DFT results

Q: What does MS2 give for GeSi₂ (space group C2/m) ((001) biaxial strain, ε = -3%)?
A: The calculated VBM–CBM gap is 0.6 eV.

Q: What does rigid-ion Morse (force field) give for pyrite-type SnO₂ (space group Pa3̄)?
A: The average volume per atom is 11 A^3/atom.
In the lab, SnO2 (P42/mnm) shows a volume of 11.92 Å³/atom (diffraction).

Task: estimate the PBEsol result for Nb₂Ta₂AsP₃ (space group C2) (uniaxial [010] strain of -3%).
Answer: E(ε) − E(0) 10.48 meV per atom and tension-positive uniaxial stress -6.862 GPa

Task: estimate the PBE+U result for Ba₂GdInSe₅ (barium gadolinium indium selenide) (space group Cmc2₁).
Answer: formation enthalpy -1.9 eV per atom